| compound | symmetry | system | theory | remark | result | experiment |
|---|---|---|---|---|---|---|
| tetrataenite (NiFe) | - | +0.75% uniaxial strain along [001] | revPBE | - | computed E_g 0.00 eV | - |
| Pd2Au | Immm | - | LDA | - | D(E) averaged from about 0.2 eV below to about 0.2 eV above E_F 1.325 states/eV per atom | - |
| ZrGe2SiO8 | C2/m | - | LDA | - | ΔH_f -2.64 eV/atom | - |
| HfTe5 (hafnium pentatelluride) | - | two-dimensional (2D) nanosheet, +1.5% biaxial strain in its plane | GGA-PBE | doubtful: the k-points may have missed a band edge, or a crossing of bands | ionization potential 4.61 eV | - |
| CoCuSn2 | Pnnm | - | SevenNet-0 (machine-learned potential) | - | bulk elastic modulus 96 GPa | - |
| MgO (magnesium oxide) | Fm-3m | -0.75% uniaxial strain along [110] | GGA-PBE | - | average electron effective mass 0.34 m0 | - |
| CaCd2P2 | P-3m1 | - | HSE | - | computed smallest direct gap 1.658 eV | band gap 1.58 eV (powder, photoluminescence) |
| Mn6PtNi5 | P2/m | - | GGA-PBE | - | ΔH_f -0.09 eV/atom | - |
| Cs2Mn2O3 | P2_1/c | - | PBE+U | - | ΔH_f -1.62 eV/atom | - |
| CuMnS2 | R-3m | - | GGA-PBE | not the ground state | volume 15.5 Å3/atom | - |
| Na3SbO4 (sodium orthoantimonate) | P-43n | - | GGA-PBEsol | - | hole effective mass (harmonic mean over directions) 3.158 m0 | - |
| Li2FeCoO4 | I-4m2 | - | GGA-PBEsol | doubtful | highest spin moment of any atom 2.363 Bohr magnetons | - |
| Li2NF | P-6m2 | - | GGA-PBEsol | - | D(E) averaged from about 0.2 eV below to about 0.2 eV above E_F 0.106 states/eV per atom | - |
| In5Al2GaS8 | C2 | - | GGA-PBEsol | - | ΔH_f -0.63 eV/atom | - |
| Al3P2As | P3m1 | +2.25% biaxial strain in the (10-10) plane, other dimensions held | GGA-PBEsol | - | minimum optical phonon frequency ω_min at the Γ point (imaginary modes negative) 78.55 cm-1 | - |
| ordered Ga0.25Al0.75P | Cm | - | GGA-PBEsol | without LO-TO splitting | maximum zone-center phonon frequency (no LO-TO splitting) 436 cm-1 | - |
| YGaAl2N4 | Cm | on the lattice of InGaAl2N4 | r2SCAN+rVV10 | - | computed E_g 2.82 eV | - |
| Fe2Co3PtNi2 | Pmmm | -1% biaxial strain in the (001) plane | GGA-PBEsol | - | maximum first-shell bond length around nickel 2.554 angstrom; out-of-plane strain normal to (001) 1.225 % | - |
| NaV4Cr3O12 | P1 | - | PBE+U | - | highest spin moment of any atom 3.680 Bohr magnetons | - |
| Na5CoF8 | R-3m | - | PBE+U | - | a 6.571 angstrom; lattice constant c 16.57 angstrom | - |
| AlB3N2As2 | Pmm2 | - | rev-vdW-DF2 | - | D_calc 3.612 g/cm³; ⟨d_NN⟩ 1.633 angstrom; a 3.162 angstrom; lattice parameter b 6.274 angstrom; lattice constant c 5.499 angstrom; As-site bond distance averaged over the first neighbor shell 1.989 angstrom | - |
| In7P5As2 | C2 | C2 order with 43% unlike pairs | SCAN | doubtful: it includes the strain energy of another functional's geometry | energy per atom referenced to the C2-ordered phase with 48% unlike pairs -0.549 meV per atom | - |
| In2GeSiO7 | Cm | -0.75% biaxial strain in the (001) plane | LDA | - | average electron effective mass 0.30 m0 | - |
| GaAlN2 | P3m1 | - | GGA-PBEsol | - | computed smallest direct gap 2.846 eV | - |
| YSc2AlN4 | I-4m2 | -1.5% biaxial strain in the (001) plane | GGA-PBEsol | - | ΔE vs. the undeformed cell 7.150 meV per atom; mean in-plane stress (negative in compression) -6.702 GPa | - |
| Be3InPAs2 | P-6m2 | - | MACE-MPA-0 (machine-learned potential) | - | volume 17.1 Å3/atom | - |
| BiSbSe3 | C2/m | - | LDA | doubtful: it includes the strain energy of another functional's geometry | ΔH_f -0.23 eV/atom | - |
| Ca2TiMoO6 | Fm-3m | - | LDA | doubtful: it includes the strain energy of another functional's geometry | ΔH_f -3.08 eV/atom | - |
| Zr4N4SO | Cm | - | GGA-PBE | - | volume 17.2 Å3/atom | - |
| HfWSi | P3m1 | - | vdW-DF2 | - | ΔH_f 0.13 eV/atom | - |
| Hf3ZrS4Se4 | P3m1 | +1.6% biaxial strain in the (0001) plane | PET-OMat-S+D3(BJ) (machine-learned potential) | - | ΔE vs. the undeformed cell 5.376 meV per atom; mean in-plane stress (negative in compression) 2.242 GPa | - |
| SrTi2B2O7 | R32 | -1.5% uniaxial strain along [11-20] | LDA+U | - | net magnetization 0.17 μ_B/atom | - |